First-principles data

- CuGa7 [No. 225]: PBEsol lowest zone-centre optic mode frequency (negative when imaginary) -30.23 1/cm
- Cs2SeI4 [No. 139], -3% biaxial strain in the (001) plane: PET-OMAD-S+D3(BJ) (machine-learned potential) total energy per atom referenced to zero strain 6.606 meV/atom, mean biaxial stress (tension positive) -0.928 GPa
- YAs2P [Pm]: HSE06 (remark: doubtful) calculated direct gap E_g,dir 0.532 eV
- Li2BaTiO4 [I-42m], +0.75% uniaxial strain along [001]: PBEsol (remark: without LO-TO splitting) highest Γ-point phonon frequency 714 1/cm
- AuCoS2 [No. 166]: HSE06 volume 16.9 Å³/atom
- MgCdTe2 [R3m], -3% uniaxial strain along [0001], other dimensions held: r2SCAN0 calculated E_gap 3.11 eV
- HfNi2Si2 [No. 139]: r2SCAN (remark: without LO-TO splitting) highest Γ-point phonon frequency 517 1/cm
- SrCu2Al3 [No. 191]: r2SCAN formation enthalpy -0.32 eV per atom
- FeO [No. 131]: HSE06 (remark: not the ground state; doubtful: it relaxed to a cell whose proportions differ from the given one's by over 8%) largest atomic spin magnetic moment 3.596 μB; vs observed: FeO (Fm-3m): ordered moment 4.03 μB (for Fe, for the composition Fe₀.₉₉O, at 8 K, by neutron diffraction, on a powder)
- AgTlInAlF6 [No. 216]: HISS conduction-band effective mass 0.52 m_e
- TiPd5Si4 [No. 123]: PBEsol K_0 172 GPa
- Y3Sb2S [No. 164]: PBEsol (remark: without LO-TO splitting) highest Γ-point phonon frequency 250 1/cm
- CsK2Ag3C6 [C2/m]: PBEsol (remark: doubtful: it relaxed to a cell whose proportions differ from the given one's by over 8%) direction-averaged optical dielectric constant 3.433, directionally averaged long-wavelength refractive index 1.853
- LaLiSTe [No. 166]: PBEsol conduction-band effective mass 1.08 m_e
- SrCaF4 [No. 141]: PBEsol lowest zone-centre optic mode frequency (negative when imaginary) 107.6 1/cm
- NaLa2TaO6 [No. 14], -0.8% biaxial strain in the (010) plane: r2SCAN total energy per atom referenced to zero strain 0.995 meV/atom, mean biaxial stress (tension positive) -1.446 GPa
- SnHfGe2 [P3m1]: r2SCAN crystal density 6.435 g/cm3, mean nearest-neighbour (NN) spacing 2.642 Å, lattice parameter a 4.327 Å, lattice parameter c 21.13 Å, mean bond length between the Hf site and its 4 nearest neighbours 2.635 Å
- CaHfPt2Al [I-4m2]: HSE06 calculated E_gap 0.00 eV
- TaAu2 [No. 194]: HSE06 DOS within ~0.2 eV of E_F 0.500 states/eV per atom, VRH shear modulus G 50.64 GPa, Young's modulus (Voigt–Reuss–Hill average) 140.2 GPa, C11 292.5 GPa, C12 196.1 GPa, C13 130.0 GPa
- Ga3AlAs2Sb2 [No. 25], +1.6% biaxial strain in the (100) plane: TM total energy per atom referenced to zero strain 5.966 meV/atom, mean biaxial stress (tension positive) 2.240 GPa
- MgLaCu2Zn2 [No. 164]: SevenNet-0 (machine-learned potential) lowest zone-centre optic mode frequency (negative when imaginary) 69.86 1/cm
- InAl4Sb5 [No. 82]: PBEsol+D3 volume 29.6 Å³/atom
- ScNb2Zn [No. 123]: HSE06 (remark: without LO-TO splitting) highest Γ-point phonon frequency 256 1/cm
- VRuNi2 [No. 123]: SOGGA C13 196.0 GPa, C33 405.6 GPa, C44 187.5 GPa, Poisson's ratio (Voigt–Reuss–Hill average) 0.287, longitudinal acoustic velocity (polycrystalline average) 6.787 km/s, transverse sound velocity v_t of the polycrystalline aggregate 3.709 km/s